DFT results

| Compound | Space group | System | experiment | Functional | Volume [Å³/atom] |
|---|---|---|---|---|---|
| Ca₂Zn₅O₇ | R3m | - | - | rigid-ion Morse (force field) | 13 |
| LaScAl₂O₆ | P3̄m1 | - | - | revTPSS | 12 |
| In2GeSiO7 | Cm | +0.75% biaxial strain in the (100) plane | - | MACE-MPA-0 (machine-learned potential) | 13 |
| Ca₃Ga₈ | Immm | - | - | PET-OMat-S (machine-learned potential) | 22 |
| Cr₄ZnSiC₂ | P6̄m2 | +1.6% biaxial strain in the (0001) plane | - | PBE | 11 |
| Ga₂Al₂SiO₈ | C2/m | - | - | r²SCAN | 10 |
| WMo₂Al | Ama2 | - | - | LAK | 16 |
| rutile titanium dioxide | P4₂/mnm | -1.5% biaxial strain in the (100) plane | unstrained TiO2 (P42/mnm): volume = 10.41 Å³/atom (diffraction) | PBEsol | 10 |
| Cu₂Al₂SbPCl₂ | C2 | - | - | PBE | 26 |
| Cs2AgYCl6 | Fm-3m | +2% biaxial strain in the (001) plane | - | SevenNet-l3i5 (machine-learned potential) | 33 |
| SnSi5 | P21/m | - | - | LDA | 22 |
| Mg2PdZn | P4/mmm | -1% uniaxial strain along [110] | - | LDA | 16 |
| Al₂PAs | R3̄m | - | - | MACE-MPA-0 (machine-learned potential) | 17 |
| quartz (silica) | P3₂21 | at 4.5 GPa | SiO2 (P3221) at ambient pressure: volume = 12.55 Å³/atom (diffraction) | LDA | 11 |
| Zr₂VRu₃Si₃ | Amm2 | +3% uniaxial strain along [001] | - | PBEsol | 15 |
| CdZnS₂ | R3m | - | - | PBEsol+U | 22 |
| HfTi2Ta3N6 | Pmm2 | -0.75% uniaxial strain along [001] | - | PBE | 11 |
| AgBi₂ | P6/mmm | - | - | PBEsol | 27 |
| barium triselenide (BaSe₃) | P4̄2₁m | - | volume = 28.15 Å³/atom (diffraction) | vdW-DF-cx | 27 |
| InGa3Te4 | P3m1 | +1.5% uniaxial strain along [1-100] | - | PBE+D3(BJ) | 31 |
| HfTiN2 | Pmmn | -1.5% biaxial strain in the (001) plane | - | PET-OMat-S (machine-learned potential) | 11 |
| FeNbSe₄ | P2/m | - | - | rev-vdW-DF2 | 20 |
| Hf₄Ti₃N₇ | R3̄m | +1.5% uniaxial strain along [0001] | - | MACE-MPA-0 (machine-learned potential) | 11 |
| Ta₃VC₄ | C2/m | C2/m order | - | PBEsol | 11 |